{"formula": "CsRb₅BaBi₄Zr₄O₁₈", "sg": "P3m1", "xc": "r²SCAN", "calculated least direct gap [eV]": 2.26}
{"formula": "Li₂CdSnS₄", "sg": "C2", "xc": "HSE", "calculated least direct gap [eV]": 2.89, "calculated band gap with spin-orbit coupling [eV]": 2.88, "observed": "Li2CdSnS4 (orthorhombic, Pmn21): band gap = 3.26 eV"}
{"formula": "Y₄N₂Te₃", "sg": "C2/m", "xc": "HSE", "calculated least direct gap [eV]": 1.87, "calculated band gap with spin-orbit coupling [eV]": 1.38}
{"formula": "LiCuZnGeS₄", "sg": "I4̄", "xc": "HSE", "calculated least direct gap [eV]": 2.88, "calculated band gap with spin-orbit coupling [eV]": 2.87}
{"formula": "Ru2ZrSn", "sg": "Fm-3m", "xc": "HSE", "calculated least direct gap [eV]": 0.53, "calculated band gap with spin-orbit coupling [eV]": 0.46}
{"formula": "ordered MgTe₀.₂Se₀.₄S₀.₄", "sg": "I4̄m2", "xc": "HSE", "calculated least direct gap [eV]": 2.84, "calculated band gap with spin-orbit coupling [eV]": 2.55}
{"formula": "CsNdTe₂", "sg": "R3̄m", "xc": "HSE", "remark": "4f levels left out", "calculated least direct gap [eV]": 2.56, "calculated band gap with spin-orbit coupling [eV]": 1.52}
{"formula": "MgTe", "sg": "F-43m", "xc": "HSE", "calculated least direct gap [eV]": 3.27, "observed": "band gap = 3.6 eV"}
{"formula": "Bi₄ZnW₃O₁₆", "sg": "Ccc2", "xc": "HSE", "calculated least direct gap [eV]": 3.31}
{"formula": "Pb2SnO4", "sg": "P42/mbc", "xc": "HSE", "calculated least direct gap [eV]": 3.32, "calculated band gap with spin-orbit coupling [eV]": 3.12, "density [g/cm³]": 8.01, "energy above competing phases [meV/atom]": -18}
{"formula": "KAlSe₂", "sg": "I4/mcm", "xc": "HSE", "calculated least direct gap [eV]": 3.97, "calculated band gap with spin-orbit coupling [eV]": 3.84}
{"formula": "BaInI₃", "sg": "P6₃/m", "xc": "HSE", "calculated least direct gap [eV]": 1.43}
{"formula": "RbIn₂Te₄", "sg": "Cmce", "xc": "HSE", "calculated least direct gap [eV]": 1.53}
{"formula": "CuZn₂GaTe₄", "sg": "I4̄2m", "xc": "HSE", "calculated least direct gap [eV]": 1.70}
{"formula": "Na₂MgSi", "sg": "P6₃/mmc", "xc": "HSE", "calculated least direct gap [eV]": 0.59}
{"formula": "Sn₂Te₅", "sg": "C2/m", "xc": "HSE", "calculated least direct gap [eV]": 0.81}
{"formula": "Ca₃Sn₂O₇", "sg": "Amm2", "xc": "HSE", "calculated least direct gap [eV]": 4.00, "calculated band gap with spin-orbit coupling [eV]": 3.99}
{"formula": "GeO₂", "sg": "Pnma", "xc": "HSE", "calculated least direct gap [eV]": 5.07, "calculated band gap with spin-orbit coupling [eV]": 5.00, "density [g/cm³]": 4.51, "energy above competing phases [meV/atom]": 80, "observed": "GeO2 (rutile, P42/mnm): band gap = 4.68 eV (10 K, optical absorption), optical gap = 5.35 eV (direct-allowed transition), density = 6.277 g/cm³"}
{"formula": "CaHfN₂", "sg": "I4₁/amd", "xc": "HSE", "calculated least direct gap [eV]": 1.07, "calculated band gap with spin-orbit coupling [eV]": 1.01}
{"formula": "Na₂IrN", "sg": "Cmcm", "xc": "r2SCANh", "calculated least direct gap [eV]": 0.45, "density [g/cm³]": 6.14, "energy above competing phases [meV/atom]": 45}
{"formula": "LaAgTe₂", "sg": "R3̄m", "xc": "HSE", "calculated least direct gap [eV]": 2.69, "calculated band gap with spin-orbit coupling [eV]": 1.92}
{"formula": "Sr(HF₂)₂", "sg": "Fddd", "xc": "HSE", "calculated least direct gap [eV]": 9.78}
{"formula": "Zn₁₂ScZrTi₄O₇N₁₁", "sg": "Pc", "xc": "HSE", "calculated least direct gap [eV]": 3.65, "density [g/cm³]": 5.18, "energy above competing phases [meV/atom]": 48}
{"formula": "GdUO₄", "sg": "I4₁/amd", "xc": "HSE", "calculated least direct gap [eV]": 2.71}